{"compound": "monoclinic Cd3Zn4SSe6", "space_group": "Cm", "system": "-0.75% uniaxial strain along [010]", "method": "hybrid DFT (HSE06)", "first-shell Se bond distance (max.) [Å]": 2.651, "average lateral strain [%]": 0.230}
{"compound": "β-HgS", "space_group": "F-43m", "system": "+0.75% biaxial strain in the (001) plane", "experimental value": "unstrained HgS (F-43m): volume = 25.05 Å³/atom (diffraction)", "method": "MS1", "volume [Å^3/atom]": 26.3}
{"compound": "orthorhombic Sc3InAl2N6", "space_group": "Amm2", "method": "hybrid DFT (HSE06)", "computed minimum direct band gap [eV]": 1.884}
{"compound": "tetragonal CrTaF6", "space_group": "P4/mmm", "system": "P4/mmm order with 33% unlike pairs", "method": "DFT-PBEsol", "remark": "doubtful", "net spin moment [μ_B/atom]": 0.30}
{"compound": "CuAu-type NbIr", "system": "-2.4% biaxial strain in the (100) plane, other dimensions held", "experimental value": "unstrained NbIr (phase not stated): band gap = 0 eV (a metal, no gap)", "method": "DFT (r2SCAN)", "computed band-gap energy [eV]": 0.00}
{"compound": "rhombohedral ordered Cd0.75Zn0.25S0.5Te0.5", "space_group": "R3m", "system": "+0.5% biaxial strain in the (0001) plane", "method": "DFT-PBEsol", "E_strained − E_unstrained [meV per atom]": 0.389, "average in-plane stress (tensile positive) [GPa]": 0.450}
{"compound": "cubic RhNiZnGa", "space_group": "F-43m", "system": "+2.4% biaxial strain in the (110) plane", "method": "DFT (r2SCAN)", "ρ_calc [g cm⁻³]": 9.527, "mean nearest-neighbour (NN) spacing [Å]": 2.512, "smallest first-neighbour distance of zinc [Å]": 2.516, "first-shell Zn bond distance (max.) [Å]": 2.607, "strain component in the direction normal to (110) [%]": -2.421}
{"compound": "orthorhombic Al5Sb3Te3", "space_group": "Pmm2", "method": "hybrid DFT (HSE06)", "E_form [eV atom⁻¹]": -0.41}
{"compound": "tetragonal ZrHf2N", "space_group": "P4/nmm", "method": "hybrid DFT (HSE06)", "K_0 [GPa]": 152}
{"compound": "wurtzite HgTe", "experimental value": "HgTe (phase not stated): band gap = 0.0 eV (zero-gap material)", "method": "HSE12", "computed band-gap energy [eV]": 0.18}
{"compound": "tetragonal AuSe", "space_group": "I4/m", "method": "DFT (r2SCAN)", "a-axis length [Å]": 8.607, "unit-cell parameter c [Å]": 5.307, "ρ_calc [g cm⁻³]": 9.323, "mean nearest-neighbour (NN) spacing [Å]": 2.492}
{"compound": "cubic PbCa3O4", "space_group": "Pm-3m", "method": "rSCAN", "E_form [eV atom⁻¹]": -2.61}
{"compound": "orthorhombic MnGaSi", "space_group": "Pnma", "method": "hybrid DFT (HSE06)", "ρ_calc [g cm⁻³]": 7.071, "mean nearest-neighbour (NN) spacing [Å]": 2.432, "a-axis length [Å]": 6.092, "lattice parameter b [Å]": 3.035, "unit-cell parameter c [Å]": 7.762, "average Ga-site bond length (14 nearest neighbors) [Å]": 2.681}
{"compound": "Cu2Ag6In", "space_group": "Immm", "method": "MACE-MPA-0 (machine-learned potential)", "volume [Å^3/atom]": 17.2}
{"compound": "trigonal BaRhO6Cl", "space_group": "P312", "method": "DFT-PBEsol", "remark": "doubtful", "average ε_∞": 10.14, "orientationally averaged refractive index in the long-wavelength limit": 3.184}
{"compound": "monoclinic Mo3ReS6Te2", "space_group": "Cm", "system": "at 4 GPa", "method": "r2SCAN+D3(BJ)", "a-axis length [Å]": 25.43, "lattice parameter b [Å]": 3.190, "unit-cell parameter c [Å]": 5.560, "ρ_calc [g cm⁻³]": 6.908, "mean nearest-neighbour (NN) spacing [Å]": 2.432, "smallest first-neighbour distance of rhenium [Å]": 2.353}
{"compound": "triclinic C10H24Cu2N4O8", "space_group": "P-1", "system": "at 4 GPa", "method": "TPSS", "remark": "not the ground state; doubtful", "m_h* (harmonic average over directions) [m_e]": 3.192}
{"compound": "monoclinic C28H22O2S4", "space_group": "P21/c", "system": "at 4 GPa", "method": "HSE06+D3(BJ)", "computed minimum direct band gap [eV]": 1.845}
{"compound": "orthorhombic Co5Al6", "space_group": "Immm", "method": "PET-OMat-S (machine-learned potential)", "E_form [eV atom⁻¹]": -0.55}
{"compound": "cubic Cr3In", "space_group": "Pm-3n", "method": "DFT (r2SCAN)", "electronic density of states near the Fermi level (within about 0.2 eV) [states/eV per atom]": 0.847}
{"compound": "triclinic MgGaAlSe2STe", "space_group": "P1", "method": "hybrid DFT (HSE06)", "volume [Å^3/atom]": 26.4}
{"compound": "hexagonal Mg2CoSn", "space_group": "P63/mmc", "system": "+1% biaxial strain in the (0001) plane, other dimensions held", "method": "MVS", "computed band-gap energy [eV]": 0.00}
{"compound": "orthorhombic TiCo3Pd5", "space_group": "Imm2", "method": "SevenNet-l3i5 (machine-learned potential)", "volume [Å^3/atom]": 14.0}
{"compound": "hexagonal ScAl2Ga6", "space_group": "P6/mmm", "method": "SevenNet-0 (machine-learned potential)", "E_form [eV atom⁻¹]": -0.16}